Q: What does DFT (PBEsol) give for rhombohedral AgCu₇O₄ (R3̄m, rhombohedral)?
A: The a-axis length is 6.063 Å, the c is 14.89 Å, the theoretical density is 6.481 g/cm^3 and the mean nearest-neighbor separation is 1.850 Å.

Task: estimate the DFT (PBE) result for rocksalt CaS (Fm3̄m, cubic) (biaxial ε_∥ = +1.2%, (111) plane).
Answer: a-axis length 5.740 Å, theoretical density 2.534 g/cm^3, mean nearest-neighbor separation 2.870 Å, shortest S–X distance (X in the first shell) 2.870 Å, longest S–neighbour distance in the first coordination sphere 2.870 Å and (111) out-of-plane strain -0.818 %
Experiment gives unstrained CaS (Fm-3m) a = 5.695 Å (powder, 298 K). Experiment gives unstrained CaS (cubic, Fm-3m) a density of 2.59 g/cm³ (298 K).

Task: estimate the DFT (PBEsol) result for orthorhombic HfV₃Si₈ (Amm2, orthorhombic) (-0.75% [001] uniaxial strain).
Answer: a-axis length 7.176 Å, unit-cell edge length b 3.466 Å, c 13.02 Å, theoretical density 5.701 g/cm^3, mean nearest-neighbor separation 2.460 Å and shortest Hf–X distance (X in the first shell) 2.629 Å

Task: estimate the DFT (PBEsol) result for monoclinic SiGeN₂O (P2₁, monoclinic) (biaxial ε_∥ = +1%, (100) plane).
Answer: a-axis length 5.353 Å, unit-cell edge length b 5.037 Å, c 5.444 Å, theoretical density 3.672 g/cm^3, mean nearest-neighbor separation 1.702 Å and shortest N–X distance (X in the first shell) 1.735 Å

Task: estimate the DFT (PBEsol) result for CsSbF6 (R-3).
Answer: a-axis length 7.919 Å, c 8.077 Å, theoretical density 4.186 g/cm^3 and mean nearest-neighbor separation 2.059 Å
In the lab, CsSbF6 (R-3) shows a = 7.904, c = 8.261 Å (single crystal, single-crystal X-ray diffraction).

Task: estimate the DFT (PBE) result for Ru2CuAl6 (C2/m) (at 5 GPa).
Answer: a-axis length 8.885 Å, unit-cell edge length b 3.147 Å, c 9.452 Å, theoretical density 5.741 g/cm^3, mean nearest-neighbor separation 2.579 Å and shortest Ru–X distance (X in the first shell) 2.577 Å

Q: What does DFT (PBE) give for nickeline (NiAs) (P6₃/mmc, hexagonal)?
A: The a-axis length is 3.650 Å, the c is 5.042 Å, the theoretical density is 7.628 g/cm^3 and the mean nearest-neighbor separation is 2.456 Å.
In the lab, NiAs (P63/mmc) shows a = 3.6, c = 5.01 Å (NiAs type) and a density of 7.7 g/cm³ (nickeline).

Task: estimate the DFT (PBEsol) result for monoclinic Cs₂LiGaH₄F₂ (C2/m, monoclinic) (-2% [001] uniaxial strain).
Answer: a-axis length 10.63 Å, unit-cell edge length b 6.034 Å, c 4.858 Å, theoretical density 4.098 g/cm^3, mean nearest-neighbor separation 2.048 Å and shortest H–X distance (X in the first shell) 1.721 Å

Q: What does DFT (r2SCAN) give for rocksalt GeS (pressurized to 7.5 GPa)?
A: The a-axis length is 5.226 Å, the theoretical density is 4.872 g/cm^3, the mean nearest-neighbor separation is 2.613 Å, the shortest S–X distance (X in the first shell) is 2.613 Å, the longest S–neighbour distance in the first coordination sphere is 2.613 Å and the ΔV/V is -8.784 %.
Experiment gives GeS (amorphous) at ambient pressure a density of 3.31 g/cm³ (red-brown form, specific gravity).

Q: What does DFT (PBE) give for orthorhombic ordered SrHf₀.₅Ti₀.₅O₃ (Amm2, orthorhombic)?
A: The a-axis length is 8.001 Å, the unit-cell edge length b is 5.765 Å, the c is 5.819 Å, the theoretical density is 6.156 g/cm^3, the mean nearest-neighbor separation is 2.087 Å and the shortest Sr–X distance (X in the first shell) is 2.667 Å.

Q: What does DFT (PBE) give for trigonal Ba₂ZrVS₆ (P3̄m1, trigonal) (biaxial ε_∥ = +0.75%, (112̄0) plane)?
A: The a-axis length is 6.897 Å, the c is 5.957 Å, the theoretical density is 4.146 g/cm^3, the mean nearest-neighbor separation is 2.612 Å, the shortest S–X distance (X in the first shell) is 2.410 Å and the longest S–neighbour distance in the first coordination sphere is 2.549 Å.

Q: What does PBE+D3(BJ) give for hexagonal WSnS₄ (P6̄m2, hexagonal) (biaxial ε_∥ = -2.4%, (0001) plane)?
A: The a-axis length is 3.281 Å, the c is 12.06 Å, the theoretical density is 6.361 g/cm^3, the mean nearest-neighbor separation is 2.477 Å, the shortest S–X distance (X in the first shell) is 2.436 Å and the longest S–neighbour distance in the first coordination sphere is 2.518 Å.

Task: estimate the rev-vdW-DF2 result for trigonal ordered Bi₂Se₀.₅S₀.₅ (P3m1, trigonal).
Answer: a-axis length 4.172 Å, c 24.02 Å, theoretical density 8.685 g/cm^3 and mean nearest-neighbor separation 3.004 Å

Task: estimate the DFT (PBE) result for Ba4Mg3Fe2As6 (Cmcm).
Answer: a-axis length 4.531 Å, unit-cell edge length b 20.07 Å and c 17.45 Å

Task: estimate the DFT (PBEsol) result for orthorhombic Ba₃B₂N₄ (P2₁2₁2₁, orthorhombic).
Answer: a-axis length 4.207 Å, unit-cell edge length b 10.97 Å, c 14.60 Å, theoretical density 4.827 g/cm^3 and mean nearest-neighbor separation 1.806 Å
Measurements on it find a = 4.247, b = 11.056, c = 14.757 Å (diffraction, on the paper's own axes).

Q: What does DFT (r2SCAN) give for ilmenite-type MgSnO3 (R-3) (at 2.5 GPa)?
A: The a-axis length is 5.245 Å, the c is 13.99 Å, the theoretical density is 5.709 g/cm^3 and the mean nearest-neighbor separation is 2.032 Å.
In experiments on MgSnO3 (ilmenite, R-3) at ambient pressure, a = 5.25, c = 14.09 Å (X-ray diffraction).

Q: What does DFT (PBEsol) give for beta-GaAlO₃ (biaxial ε_∥ = +0.75%, (001) plane)?
A: The a-axis length is 12.21 Å, the unit-cell edge length b is 3.022 Å, the c is 5.696 Å, the theoretical density is 4.705 g/cm^3, the mean nearest-neighbor separation is 1.812 Å and the shortest Ga–X distance (X in the first shell) is 1.941 Å.

Q: What does DFT (PBEsol) give for tetragonal ordered Ba₀.₅Sr₀.₅TiO₃ (P4/mmm, tetragonal) (+0.5% [001] uniaxial strain)?
A: The a-axis length is 3.932 Å, the c is 7.908 Å, the theoretical density is 5.660 g/cm^3, the mean nearest-neighbor separation is 2.121 Å, the shortest Sr–X distance (X in the first shell) is 2.741 Å and the longest Sr–neighbour distance in the first coordination sphere is 2.780 Å.

Task: estimate the PBE+U result for monoclinic VBi₂FeO₆ (C2/c, monoclinic).
Answer: a-axis length 9.619 Å, unit-cell edge length b 5.721 Å, c 9.995 Å and ∠(a, c) of the conventional cell 108.7 deg

Q: What does DFT (PBEsol) give for trigonal Mg₂ZnO₃ (P3̄m1, trigonal) (biaxial ε_∥ = -1%, (112̄0) plane)?
A: The a-axis length is 2.979 Å, the c is 7.235 Å, the theoretical density is 4.800 g/cm^3, the mean nearest-neighbor separation is 2.086 Å, the shortest Mg–X distance (X in the first shell) is 2.078 Å and the longest Mg–neighbour distance in the first coordination sphere is 2.110 Å.

Q: What does DFT (PBE) give for orthorhombic Cd₃AsSb (Cmme, orthorhombic)?
A: The a-axis length is 8.746 Å, the unit-cell edge length b is 9.781 Å, the c is 6.844 Å, the theoretical density is 6.058 g/cm^3 and the mean nearest-neighbor separation is 2.819 Å.

Q: What does DFT (PBE) give for GeTiO4 (Cmmm)?
A: The a-axis length is 6.480 Å, the unit-cell edge length b is 6.507 Å, the c is 2.918 Å, the theoretical density is 4.981 g/cm^3 and the mean nearest-neighbor separation is 1.929 Å.

Task: estimate the DFT (PBE) result for cubic Ni₂SiO₄ (Fd3̄m, cubic) (non-spin-polarized).
Answer: a-axis length 8.115 Å, theoretical density 5.207 g/cm^3 and mean nearest-neighbor separation 1.795 Å
When Ni2SiO4 (spinel, Fd-3m) is measured, a = 8.045 Å and the density is 5.351 g/cm³ (single crystal, 298 K).

Task: estimate the DFT (PBEsol) result for Ca2MnCoO6 (P4/mmm).
Answer: a-axis length 3.684 Å, c 7.519 Å, theoretical density 4.719 g/cm^3 and mean nearest-neighbor separation 1.999 Å

Task: estimate the DFT (PBE) result for 18R-ZnS.
Answer: a-axis length 3.849 Å, c 56.65 Å, theoretical density 4.007 g/cm^3, mean nearest-neighbor separation 2.358 Å, shortest S–X distance (X in the first shell) 2.357 Å and longest S–neighbour distance in the first coordination sphere 2.362 Å
Experiment gives it a = 3.82, c = 65.52 Å (21R, hexagonal axes). Experiment gives ZnS (phase not stated) a density of 4.08 g/cm³.

Q: What does DFT (r2SCAN) give for spinel Y2CdS4 (Fd-3m) (at 1 GPa)?
A: The a-axis length is 11.20 Å, the theoretical density is 3.961 g/cm^3, the mean nearest-neighbor separation is 2.602 Å, the shortest Y–X distance (X in the first shell) is 2.727 Å, the longest Y–neighbour distance in the first coordination sphere is 2.727 Å and the ΔV/V is -1.406 %.
In the lab, Y2CdS4 (spinel, Fd-3m) at ambient pressure shows a = 11.172 Å and a density of 3.94 g/cm³ (calculated from X-ray cell).

Q: What does PBE+D3(BJ) give for hexagonal InTe (P6₃/mmc, hexagonal) (-0.75% [112̄0] uniaxial strain)?
A: The a-axis length is 4.313 Å, the c is 17.61 Å, the theoretical density is 5.703 g/cm^3, the mean nearest-neighbor separation is 2.822 Å, the shortest Te–X distance (X in the first shell) is 2.855 Å and the longest Te–neighbour distance in the first coordination sphere is 2.859 Å.
In experiments on unstrained InTe (tetragonal, I4/mcm), the density is 6.29 g/cm³.

Q: What does PBE+D3(BJ) give for trigonal Zn₂SbBr (P3m1, trigonal) (+2% [11̄00] uniaxial strain)?
A: The a-axis length is 4.446 Å, the c is 6.886 Å, the theoretical density is 4.776 g/cm^3, the mean nearest-neighbor separation is 2.577 Å, the shortest Br–X distance (X in the first shell) is 2.668 Å and the longest Br–neighbour distance in the first coordination sphere is 3.037 Å.

Q: What does DFT (PBE) give for tetragonal Ba₂FeTaO₆ (P4/mmm, tetragonal) (remark: not the ground state)?
A: The a-axis length is 4.038 Å, the c is 8.509 Å, the theoretical density is 7.271 g/cm^3, the mean nearest-neighbor separation is 2.164 Å, the shortest Ta–X distance (X in the first shell) is 1.981 Å and the longest Ta–neighbour distance in the first coordination sphere is 2.019 Å.

Q: What does PBE+U give for monoclinic Ca₂NiAl₃O₈ (P2₁, monoclinic)?
A: The a-axis length is 5.165 Å, the unit-cell edge length b is 8.773 Å, the c is 8.293 Å and the ∠(a, c) of the conventional cell is 95.30 deg.

Task: estimate the DFT (PBEsol) result for tetragonal ordered Cd₀.₅Zn₀.₅Te (P4̄m2, tetragonal) (biaxial ε_∥ = +2.4%, (110) plane).
Answer: a-axis length 4.412 Å, c 6.466 Å, theoretical density 5.721 g/cm^3, mean nearest-neighbor separation 2.699 Å, shortest Cd–X distance (X in the first shell) 2.812 Å and longest Cd–neighbour distance in the first coordination sphere 2.812 Å

Q: What does DFT (PBEsol) give for MgZn4O5 (P3m1) (+0.5% biaxial strain in the (0001) plane)?
A: The a-axis length is 3.264 Å, the c is 25.81 Å, the theoretical density is 5.100 g/cm^3, the mean nearest-neighbor separation is 1.976 Å, the shortest Mg–X distance (X in the first shell) is 1.965 Å and the longest Mg–neighbour distance in the first coordination sphere is 1.986 Å.